Computed values

γ-CuTi-type TiAg
functional: r2SCAN-L
formation energy: -0.04 eV per atom
experimental value: formation enthalpy = -3.199 kJ/mol (powder, direct synthesis calorimetry)

cubic GdAs (space group Fm-3m)
functional: r2SCANh
volume: 25.6 Å³ per atom
experimental value: volume = 25.08 Å³/atom (diffraction)

Ba4Au3Ge20 (space group Pm-3n)
functional: vdW-DF3-opt2
lattice constant a: 10.881 Å
experimental value: a = 10.797 Å (clathrate type I, 298 K)

rock salt KCl
functional: BLYP
volume: 33.8 Å³ per atom
experimental value: volume = 31.08 Å³/atom (298 K, diffraction)

hexagonal YCo3B2 (space group P6/mmm)
functional: vdW-DF2
longitudinal speed of sound: 6.81 km/s
transverse speed of sound: 3.90 km/s
Debye temperature: 570 K
experimental value: Debye temperature = 573 K (calorimetric, specific heat)

monoclinic NiPS3 (space group C2/m)
functional: PBE+D3
remark: D3 may have made this false
volume: 17.6 Å³ per atom

cubic Co2MnSn (space group Fm-3m)
functional: r2SCAN+rVV10
cohesive energy: 4.39 eV per atom

spinel CoCr2O4 (space group Fd-3m), on the r2SCAN+U structure
functional: r2SCAN+U with independent particles and HSE06's gap, at long wavelengths
refractive index: 2.14
birefringence: 0.000

alpha-Na3PS4
functional: BLYP
highest phonon at Γ with LO-TO splitting: 514 cm⁻¹

monoclinic double perovskite Sr2InNbO6
functional: revPBE
volume: 14.1 Å³ per atom
experimental value: volume = 13.36 Å³/atom (diffraction)

ilmenite NiTiO3 (space group R-3)
functional: r2SCAN
spin moment of Ni: 1.62 μB
experimental value: ordered moment = 2.3 μB (for Ni, neutron diffraction)

monazite LaPO4, geometry: r2SCAN
functional: G0W0 and the Bethe-Salpeter equation, for the lowest exciton, which may be dark or indirect
calculated optical gap: 8.39 eV
experimental value: band gap = 8.7 eV